First-principles data

Compound, Space group, System, Theory, Remark, Result, observed
CuVAs, "P4/nmm, tetragonal", -, optPBE-vdW, -, volume 15 Å³/atom, -
ZnPtSr2N, "P4/mmm, tetragonal", on the lattice of Sr2NiZnN, DFT (r2SCAN), -, "Drude plasma energy (mean over directions) 5.282 eV; Drude plasma energy (in the basal plane) 4.375 eV; Drude plasma energy (along c) 6.739 eV; resistivity times mean free path, ρλ (mean over directions) 11.59 10⁻¹⁶ Ω m²; resistivity times mean free path, ρλ (in the basal plane) 17.63 10⁻¹⁶ Ω m²; resistivity times mean free path, ρλ (along c) 6.878 10⁻¹⁶ Ω m²", -
SnO2, "P2_1, monoclinic", -, PET-OMAD-S (machine-learned potential), -, volume 22 Å³/atom, SnO2 (P42/mnm): volume = 11.91 Å³/atom (diffraction)
ordered AlP0.4As0.4Sb0.2, "Imm2, orthorhombic", -, DFT (PBEsol), -, electron effective mass 0.35 m_e, -
ordered NbAs0.25P0.75, "Cm, monoclinic", -, hybrid DFT (HSE06), -, volume 16 Å³/atom, -
SnSb2O6, "C2/c, monoclinic", -, PET-OMAD-S (machine-learned potential), -, lowest optical phonon at the zone centre (negative if imaginary) 58.34 cm⁻¹, -
WCaSrBaO6, "F-43m, cubic", -, DFT (r2SCAN), -, calculated band gap 3.2 eV, -
Cu3La2Ge, "Pmm2, orthorhombic", -, DFT (PBEsol), -, longitudinal speed of sound in a polycrystal 3.847 km/s; transverse speed of sound in a polycrystal 1.716 km/s; elastic Debye temperature 209.7 K, -
Ti5Rh4Ru, "P4/mmm, tetragonal", -, hybrid DFT (HSE06), without LO-TO splitting, highest zone-center phonon 313 cm-1, -
AlAu3Sc4, "R-3m, rhombohedral", at 3 GPa, DFT (r2SCAN), -, lattice constant a 4.730 Å; lattice constant c 23.45 Å; density 8.745 g/cm³; mean distance to the nearest neighbour 2.825 Å; mean distance from the Al site to its 14 nearest neighbours 3.058 Å, -
Ni2V3, "I4/mmm, tetragonal", +2% uniaxial strain along [001], DFT (PBEsol), -, lowest optical phonon at the zone centre (negative if imaginary) 115.2 cm⁻¹, -
CsSbTe2, "R-3m, rhombohedral", -, hybrid DFT (HSE06), -, calculated smallest direct gap 1.675 eV, -
RbKNa2MgZn3P4, Cm, -, PET-OMAD-S (machine-learned potential), -, volume 22 Å³/atom, -
Cd4SSe2Te, R3m, +2% biaxial strain in the (10-10) plane, DFT (PBEsol), -, volume 29 Å³/atom, -
Ag2CdSnS2Se2, C2, -, HISS, -, electron effective mass 0.16 m_e, -
TiZrHfMg3N6, "C2, monoclinic", -, r2SCAN+D3(BJ)-ATM, -, hole mass (harmonic mean over directions) 0.468 m_e, -